| Compound | Symmetry | lab value | Functional | V/N [Å3/atom] |
|---|---|---|---|---|
| Cs₄RbAgBi₂ | R3̄m, rhombohedral | - | r²SCAN+rVV10 | 46.2 |
| MnNiP | P4/nmm | - | DFT (r2SCAN) | 12.2 |
| SrMgTe₂ | P2₁/c, monoclinic | - | r²SCAN+rVV10 | 34.8 |
| CoMnFe2O6 | R3 | - | DFT (r2SCAN) | 9.7 |
| CaMn₂O₄ | Fdd2, orthorhombic | CaMn2O4 (Pbcm): volume = 10.82 Å³/atom (20 K, diffraction) | DFT (r2SCAN) | 11.8 |
| AuSi₂P₃ | Cc, monoclinic | - | DFT (r2SCAN) | 19.1 |
| Ta₅B₃N | P2₁/m, monoclinic | - | DFT (r2SCAN) | 11.9 |
| ScRhSi2 | Pnma | volume = 15.06 Å³/atom (diffraction) | DFT (PBE) | 15.3 |
| LaAl₃Ge₃ | P6₃/mmc, hexagonal | - | DFT (r2SCAN) | 23.1 |
| KCu₄S₃ | P4/mmm, tetragonal | - | DFT (r2SCAN) | 17.3 |
| PbF₂ | P4₂/mnm, tetragonal | PbF2 (Fm-3m): volume = 17.38 Å³/atom (diffraction) | DFT (PBE) | 21.3 |
| CuBePdS₃ | P4₂mc, tetragonal | - | DFT (r2SCAN) | 16.8 |
| Lu₉Al₇O₂₄ | R3̄c, rhombohedral | - | hybrid DFT (HSE06) | 11.6 |
| Hf2BTe | P63/mmc | - | DFT (PBE) | 18.8 |
| HfRhIn | F4̄3m, cubic | - | DFT (r2SCAN) | 21.1 |
| RhAsO₄ | I4₁md, tetragonal | - | DFT (r2SCAN) | 10.0 |
| V₉Ir₃Si₄ | I4̄2m, tetragonal | - | DFT (r2SCAN) | 12.9 |
| MgSO₃·5H₂O | P1, triclinic | - | r²SCAN+rVV10 | 8.4 |
| GdNiGa₄ | Cmcm, orthorhombic | - | r²SCAN+rVV10 | 16.8 |
| Ba₂Si₂O₅Cl₂ | R32, rhombohedral | - | optB86b-vdW | 19.1 |
| GaSeBr | Pmn21 | - | r²SCAN+rVV10 | 27.4 |
| PBrCl₄ | R3m, rhombohedral | - | r²SCAN+D4 | 30.6 |
| Cu₂Al₃AsSe₄ | I4̄m2, tetragonal | - | DFT (r2SCAN) | 21.8 |
| Zr₇Zn₂Te₂ | C2/m, monoclinic | - | DFT (r2SCAN) | 21.4 |
| Ba₂GaF₇ | C2/m, monoclinic | - | r²SCAN+rVV10 | 15.6 |
| CdS₂O₇ | P1, triclinic | - | DFT (r2SCAN) | 14.5 |
| Cr₃VS₆ | R3, rhombohedral | - | DFT (r2SCAN) | 17.2 |
| GeNb₃S₆ | P6₃/mcm, hexagonal | volume = 19.47 Å³/atom (diffraction) | DFT (PBE) | 20.1 |
| glaserite-type Tl2MoO4 | P-3m1 | volume = 19.68 Å³/atom (350 K, diffraction) | DFT (r2SCAN) | 19.8 |
| NiCrO(AsO₄) | C2/c, monoclinic | - | hybrid DFT (HSE06) | 11.4 |
| La2YPt2 | P4/mbm | - | DFT (PBE) | 26.4 |
| Tl₄Cr₈O₂₅ | Cm, monoclinic | - | r²SCAN+U | 15.8 |